At the GFN1-xTB (tight binding) level, ordered Sn0.25Si0.75 in Fmm2 (shear strain of +5.4% between the [100] and [001] directions) shows a lowest Γ-point phonon frequency excluding acoustic modes (imaginary reported as negative) of 76.29 cm⁻¹.
At the DFT-PBEsol level, GeSiO4 in Pmn21 (+1.5% shear strain between [001] and [100]) shows a reciprocal of the direction-averaged inverse hole effective mass of 1.252 m_0, a strain energy of 1.067 meV atom⁻¹ and a shear stress τ of 2.668 GPa.
According to DFT-PBEsol, TiSiO4 in Pmc21 has a theoretical density of 2.067 g/cm^3, a mean nearest-neighbour (NN) spacing of 1.683 Å, a lattice parameter a of 5.630 Å, a lattice constant b of 7.634 Å, a lattice parameter c of 5.231 Å and a mean distance d_avg of the 4 nearest atoms from the Ti site of 1.803 Å.
At the DFT-PBE level, Si2CGe in P3m1 (biaxially strained by +1.6% in the (11-20) plane) shows a DOS within ~0.2 eV of EF of 0.195 states/eV per atom.
When Ge2N2O (Cmc21) is measured, the volume is 13.68 Å³/atom (diffraction). According to DFT-PBEsol, Ge2N2O in Cmc21 has a cell volume per atom of 13.9 Å³ per atom.
At the DFT-PBE level, CdHgTe2 in P3m1 (P3m1 order with 50% unlike pairs) shows a relative energy taking the P3m1 atomic ordering with 38% unlike-species pairs as zero of 0.597 meV atom⁻¹.
In the lab, LuSe (Fm-3m) shows a volume of 21.67 Å³/atom (diffraction). According to DFT-PBEsol, rock-salt LuSe in Fm-3m has a cell volume per atom of 21.3 Å³ per atom.
At the GW (G0W0@PBE) level, FeTeS in Pmn21 shows a calculated band gap Eg of 0.71 eV.
According to DFT-PBE, TiMoC in P3m1 has an E_f of -0.49 eV atom⁻¹.
At the mBJ level, Mg4Zn3O7 in R3m (biaxially strained by +0.5% in the (0001) plane) shows a calculated minimum direct band gap of 4.168 eV.
According to PBE+U, BaDyMn2O6 in Cmmm has a lattice parameter a of 7.758 Å, a lattice constant b of 7.963 Å and a lattice parameter c of 7.743 Å.
According to EAM (force field), CoCu5 in P-3m1 has a cell volume per atom of 11.7 Å³ per atom.
According to DFT (LDA), Co3Ir in P-6m2 (remark: doubtful: it includes the strain energy of another functional's geometry) has an E_f of 0.10 eV atom⁻¹.
According to MACE-MPA-0 (machine-learned potential), ordered PbGe2.5Si2.5 in P3m1 (biaxially strained by +1.6% in the (0001) plane) has a strain energy of 4.461 meV atom⁻¹ and a ⟨σ∥⟩ (tension positive) of 1.768 GPa.
According to DFT-PBE, YAlO3 in C2/m has a calculated minimum direct band gap of 3.975 eV.
According to MEAM (force field), 10H-SiC in P3m1 (biaxially strained by +2.4% in the (0001) plane) has a strain energy of 21.76 meV atom⁻¹ and a ⟨σ∥⟩ (tension positive) of 13.52 GPa.
At the PET-OMat-S (machine-learned potential) level, NbSiC2 in P3m1 shows a Hill shear modulus of 56.52 GPa, a Hill Young's modulus EH of 153.9 GPa, a c11 of 311.7 GPa, a c12 of 106.6 GPa, a c13 of 119.2 GPa and a c33 of 365.8 GPa.
According to PET-OMAD-S (machine-learned potential), Na3HF2 in C2/m (-0.8% uniaxial strain along [100]) has a strain energy of 0.180 meV atom⁻¹ and an axial stress under uniaxial loading (tensile positive) of -0.565 GPa.
According to rev-vdW-DF2, NiSBr in Pmmn has a DOS within ~0.2 eV of EF of 0.580 states/eV per atom.
According to DFT-PBE, LiRhPtBi in F-43m (at p = 3 GPa) (remark: doubtful: the average over energy may be far from the value at the Fermi level itself, and can even change the other way) has a DOS within ~0.2 eV of EF of 0.899 states/eV per atom.
According to DFT (LDA), ZrSnSe4 in C2/m (-1% uniaxial strain along [001]) (remark: doubtful) has a DOS within ~0.2 eV of EF of 0.271 states/eV per atom.
At the DFT-PBEsol level, ordered CuGaS1.5Se0.5 in C2 (remark: doubtful) shows a theoretical density of 4.744 g/cm^3 and a mean distance d_avg of the 4 nearest atoms from the Ga site of 2.347 Å.
When Mg0.5Zn0.5O (alloy) is measured, the band gap is 4.5 eV (film, metastable solid solution). At the HSE06@PBE level, ordered Mg0.5Zn0.5O in Cm (biaxially strained by +1% in the (010) plane) shows a calculated band gap Eg of 3.57 eV.
According to MACE-MPA-0 (machine-learned potential), In2CS in P3m1 (+1% biaxial strain in the (0001) plane) has a cell volume per atom of 21.3 Å³ per atom.